DFT (r2SCAN) run on CuNi4Ta (No. 216), neutral carbon interstitial defect, cell size N_atoms = 24 finished: largest shift of a host atom = 0.592 Å
MS1 run on IrV5 (No. 65) finished: density of states within about 0.2 eV of the Fermi level = 0.740 states/eV per atom
hybrid DFT (HSE06) run on Pb4Se4SnTe (No. 8), (010) facet, 8.7 Å slab finished: surface energy = 0.22 J/m2
DFT (LDA) run on RbLiCl2 (Cmcm), (100) surface, 4.1 Å film finished: ionization energy = 6.58 eV
SOGGA run on AlPt7 (No. 225) finished: density of states within about 0.4 eV of the Fermi level = 0.960 states/eV per atom
DFT (r2SCAN) run on D019 Fe3Ge finished: net magnetic moment = 1.80 μB/atom; vs observed: saturation moment per atom = 1.637 μB (hexagonal DO19, 5 K, VSM magnetometry)
DFT (r2SCAN) run on RuSc2Zn4 (No. 129), (100) facet, 10.0 Å slab finished: work function = 4.07 eV
DFT (PBEsol) run on Ge2NiZr (No. 129) finished: density of states within about 0.4 eV of the Fermi level = 0.636 states/eV per atom
SevenNet-l3i5 (machine-learned potential) run on CuO6SrTe (No. 149), neutral vacant oxygen site, 27-atom supercell, referenced to the pure elements finished: formation energy = 0.35 eV
LAK run on FrICl2 (R-3m), (11-20) surface, 9.5 Å film finished: electron affinity = 3.45 eV
DFT (r2SCAN) run on BiLi4Rb2Sb (No. 25), neutral vacant rubidium site (site 2 of 2), 32-atom supercell, referenced to the pure elements (remark: doubtful) finished: formation energy = 1.85 eV
DFT (r2SCAN) run on Ca2Pd3Si (No. 166), substitutional arsenic on the silicon site, 1 out of 4 finished: substitution energy = -0.16 eV
DFT (PBEsol) run on Pt2W (No. 63) finished: density of states within about 0.2 eV of the Fermi level = 0.421 states/eV per atom
DFT (PBEsol) run on IrNbPb (No. 216) finished: shear modulus (Hill average) = 58.65 GPa, Young's modulus (Hill average) = 158.2 GPa, elastic constant C11 = 254.2 GPa, elastic constant C12 = 134.7 GPa, elastic constant C44 = 57.92 GPa, Poisson's ratio (Hill average) = 0.349
DFT (r2SCAN) run on Al6CaPt4 (No. 187), neutral aluminum on the platinum site (10-fold site), cell size N_atoms = 66 finished: density of states within about 0.4 eV of the Fermi level = 0.327 states/eV per atom
DFT (PBEsol) run on Cd3SnS4 (P4/mmm), Se substituting for S (next to 5 Cd and 1 Sn), 1 in 16 finished: density of states within about 0.4 eV of the Fermi level = 0.139 states/eV per atom